First-principles data

## orthorhombic SnGeSe$_4$ (space group P222$_1$), SL with (m, n) = (2, 2)
PBEsol results
onset energy of strong light absorption (abs. coeff. 10/μm): 1.820 eV
reflectivity at 589 nm: 38.16 %
index of refraction n for 589 nm light: 3.729
extinction coefficient κ (λ = 589 nm): 1.325
index of refraction n for 193 nm light: 1.590
extinction coefficient κ (λ = 193 nm): 2.158

## tetragonal W$_2$RhAg (space group P4/mmm)
RPA@r²SCAN results
formation energy from the elements: 0.41 eV per atom

## tetragonal CrRu$_3$Zn$_2$ (space group P4/mmm)
MACE-MPA-0 (machine-learned potential) results
C$_{44}$: 123.8 GPa
highest Gamma-point phonon wavenumber of the calculated cell: 221.0 cm-1
ν (Hill average): 0.310
polycrystalline P-wave velocity: 5.497 km s⁻¹
shear sound speed (polycrystalline): 2.882 km s⁻¹
Debye temperature (elastic): 403.3 K

## rhombohedral BaLa$_2$Fe (space group R3m)
r2SCAN results
ρ: 5.404 g/cm³
average nearest-neighbour interatomic distance: 3.098 Å
lattice constant a: 4.157 Å
c: 29.01 Å
mean separation ⟨d⟩ between iron and its 6 closest neighbors: 2.768 Å

## orthorhombic LaZrMn$_4$ (space group Pmma), SL with (m, n) = (2, 2)
PBEsol results
average volume per atom: 15.1 Å³/atom

## monoclinic Si$_4$N$_4$SO (space group Cm)
r2SCAN results
formation energy from the elements: -1.49 eV per atom

## tetragonal Y$_2$TaNbO$_8$ (space group I$\bar{4}$), SL with (m, n) = (1, 1)
mBJ results
m$_h$* (harmonic average over directions): 2.376 m₀
median of the energy distribution of optical transitions: 9.404 eV

## tetragonal Zr$_2$Fe (space group I4/mmm)
LDA results
net magnetization: 0.11 Bohr magnetons per atom

## YCo2Si (space group Cmcm)
SevenNet-0 (machine-learned potential) results
average volume per atom: 15.6 Å³/atom

## 3R-TaSe2 (space group R3m)
HSE06+D3(BJ) results
electronic density of states near the Fermi level (within about 0.4 eV): 0.522 states/eV per atom

## orthorhombic Co$_2$Cu$_3$Pd$_3$ (space group Pmmm), SL with (m, n) = (1, 1)
r2SCAN results
average volume per atom: 13.0 Å³/atom

## orthorhombic IrSiP (space group Pmn2$_1$)
r2SCAN results
ρ: 9.146 g/cm³
average nearest-neighbour interatomic distance: 2.323 Å
lattice constant a: 2.867 Å
lattice constant b: 5.288 Å
c: 6.018 Å
mean separation ⟨d⟩ between silicon and its 6 closest neighbors: 2.558 Å

## monoclinic HfZrSn$_2$S$_8$ (space group P2/m), SL with (m, n) = (1, 1)
r²SCAN+rVV10 results
onset energy of strong light absorption (abs. coeff. 10/μm): 1.990 eV
reflectivity at 589 nm: 31.10 %
index of refraction n for 589 nm light: 3.404
extinction coefficient κ (λ = 589 nm): 0.605
index of refraction n for 193 nm light: 2.574
extinction coefficient κ (λ = 193 nm): 2.136

## orthorhombic Co$_2$Ni (space group Pnma)
PBEsol+DMFT results
theoretical bandgap energy: 0.00 eV

## tetragonal Fe$_3$CoIn$_4$ (space group P4/mmm)
PBEsol results
remark: doubtful
electronic density of states near the Fermi level (within about 0.4 eV): 1.146 states/eV per atom
near-E$_F$ spin polarization: -53.01 %
maximum local spin moment: 2.106 Bohr magnetons

## Ca2Ga4SnGe (space group Cmmm)
PET-OMAD-S (machine-learned potential) results
average volume per atom: 20.3 Å³/atom

## monoclinic MgZnC$_3$ (space group P2/m), SL with (m, n) = (1, 1)
vdW-DF2 results
average volume per atom: 13.0 Å³/atom

## tetragonal LiPdCu$_6$ (space group P4/mmm), SL with (m, n) = (1, 1)
r²SCAN+SOC results
formation energy from the elements: -0.06 eV per atom

## rhombohedral Sc$_2$SbS (space group R$\bar{3}$m)
RPA@r²SCAN results
formation energy from the elements: -1.53 eV per atom

## cubic CoPt$_3$ (space group Pm$\bar{3}$m)
EAM (force field) results
average volume per atom: 13.9 Å³/atom
measured: volume = 14.06 Å³/atom (diffraction)

## orthorhombic HfZrIr$_3$Ni$_3$ (space group Pmmm), SL with (m, n) = (2, 2)
MACE-MPA-0 (machine-learned potential) results
average volume per atom: 14.6 Å³/atom

## rhombohedral La$_2$AlFeO$_6$ (space group R$\bar{3}$m), SL with (m, n) = (2, 2)
PBEsol results
average volume per atom: 10.9 Å³/atom

## Hf4V (space group C2/m)
MACE-MPA-0 (machine-learned potential) results
Debye temperature (elastic): 208.5 K

## cubic MnCoPtGa (space group F$\bar{4}$3m)
PBEsol results
average volume per atom: 13.0 Å³/atom